crystal & symmetry & system & theory & remark & result & observed \\
\hline
V3ReS6Se2 & Imm2 & - & mBEEF & - & maximum local spin moment 1.224 μ_B & - \\
HfCr2TiN2 & Pm & +2.25% shear strain between [100] and [010] & HSE06 & doubtful & maximum local spin moment 1.981 μ_B & - \\
Mn3Si2Te6 & P-31c & at 4.5 GPa & HSE06 & not the ground state & maximum local spin moment 4.220 μ_B & Mn3Si2Te6 (P-31c) at ambient pressure: ordered moment 4.55 μB (for Mn, neutron diffraction) \\
β-oxygen & - & - & rVV10+SOC & - & maximum local spin moment 0.809 μ_B; largest orbital moment magnitude on any atom 0.000 μ_B; energy difference ΔE with respect to the C2/m phase 8.07 meV atom⁻¹ & - \\
LaMn2Ge2N & Cmmm & - & HSE06 & - & maximum local spin moment 3.300 μ_B & - \\
LiFeBr2I2 & C2 & -1.5% biaxial strain in the (001) plane & r2SCAN & - & maximum local spin moment 3.799 μ_B; elastic strain energy 0.838 meV atom⁻¹; average of the two in-plane principal stresses (tension taken as positive) -0.255 GPa & - \\
LuCo & Pm-3m & - & PBEsol & - & maximum local spin moment 0.421 μ_B; energy difference ΔE with respect to the Cmcm phase 26.97 meV atom⁻¹ & - \\
Fe2InGa3Se8 & C2 & spins alternating (001) planes & MS-PBEl & - & maximum local spin moment 3.310 μ_B & - \\
YCoF5 & C2/c & - & PBEsol & - & maximum local spin moment 2.685 μ_B & - \\
MoO2 & Fm-3m & - & r2SCAN & - & maximum local spin moment 1.827 μ_B; energy difference ΔE with respect to the Pa-3 phase -51.93 meV atom⁻¹ & - \\
C16H28CuN2O2 & C2/c & - & Hartree-Fock & - & maximum local spin moment 0.930 μ_B & - \\
CdCo3V4O12 & Im-3 & - & HSE06 & doubtful: the run may have ended in a false, metastable or unconverged electronic or spin state & maximum local spin moment 1.006 μ_B & - \\
VHfS4 & I-4 & spins alternating (001) planes & MS-B86bl & - & maximum local spin moment 0.972 μ_B & - \\
RbNa2MnO4 & I-4 & on the lattice of RbNa2ReO4 & LDA+U & - & maximum local spin moment 1.830 μ_B & - \\
SrCrF4 & I4/mcm & spins alternating (101) planes & TASK & - & maximum local spin moment 3.585 μ_B & - \\
NiCO5 & P1 & spins 90° spiral & r2SCAN+rVV10 & - & maximum local spin moment 1.482 μ_B; magnetic energy difference E − E(FM start) 0.204 meV per Ni atom & - \\
MnGe4S5 & I4 & spins alternating (101) planes & r2SCAN & - & maximum local spin moment 4.205 μ_B & - \\
SrCu2SbF8 & P-1 & - & r2SCAN & - & maximum local spin moment 0.430 μ_B & - \\
BaMoV2O8 & P-3m1 & - & TASK & - & maximum local spin moment 1.505 μ_B & - \\
Ba2InMnO5 & Ima2 & - & PBE+U & - & maximum local spin moment 3.940 μ_B & - \\
TlCrO2Cl2 & Pmm2 & spins alternating (001) planes & PBE0 & - & maximum local spin moment 2.669 μ_B & - \\
Ca2NiN2 & I4/mmm & - & LDA+U & - & maximum local spin moment 1.188 μ_B & - \\
neptunium trihydride & P-3m1 & +1.2% biaxial strain in the (0001) plane & GAM & - & maximum local spin moment 3.728 μ_B & - \\
Cu4Ni2SiGeO10 & Cm & +2.25% uniaxial strain along [001], other dimensions held & r2SCAN & - & maximum local spin moment 1.699 μ_B; elastic strain energy 4.836 meV atom⁻¹; axial stress under uniaxial loading (tensile positive) 5.897 GPa & - \\